Q: What does HSE give for thorite (ThSiO4)?
A: The total magnetic moment per atom is 0.0 μ_B/atom.

Q: What does HSE give for BiTaO4 (C2/c, no. 15)?
A: The theoretical minimum direct energy gap is 4.18 eV.
Experiment gives BiTaO4 (P-1) a band gap of 2.77 eV (powder, UV-visible diffuse reflectance).

Q: What does r²SCAN give for NaV7O8 (Fmm2, no. 42)?
A: The E_f is -2.3 eV/atom.

Q: What does r²SCAN give for Ni3Te2S2 (R-3c, no. 167)?
A: The E_f is -0.2 eV/atom.

Task: estimate the GGA-PBE result for NaBaPtP (Pnma).
Answer: V/N 24 Å^3/atom

Q: What does spin-polarised G0W0 from r²SCAN (with PBE+U's spin-orbit coupling added) give for Rb2CaFeF6 (Immm, no. 71) (start: r²SCAN)?
A: The fundamental gap from one-shot GW on top of r2SCAN with SOC included is 4.92 eV, the exchange splitting of the conduction band edge from G0W0 on top of r2SCAN including spin-orbit coupling is 0.18 eV and the E(lowest empty d) − E_CBM (G₀W₀/r²SCAN + SOC) is 1.01 eV.

Q: What does r²SCAN give for YNi2Cu3 (P6/mmm)?
A: The V/N is 14 Å^3/atom.

Q: What does r²SCAN give for MgNi2Ge (Fm-3m)?
A: The total magnetic moment per atom is 0.0 μ_B/atom.

Q: What does r²SCAN give for KAcF4 (P-6)?
A: The V/N is 17 Å^3/atom.

Task: estimate the r²SCAN result for Sc4Ru3Cu4Zn7 (P4/mmm, no. 123).
Answer: shear modulus 52 GPa and Young's modulus E 136 GPa

Q: What does r²SCAN+D4 give for Bi2HgBr4 (C2/m)?
A: The E_f is -0.6 eV/atom.

Task: estimate the r²SCAN+U result for NiMoO4 (C2/m, no. 12).
Answer: E_f -1.7 eV/atom
Measurements on NiMoO4 (C2/m) find a formation enthalpy of -251.3 kcal/mol (298 K).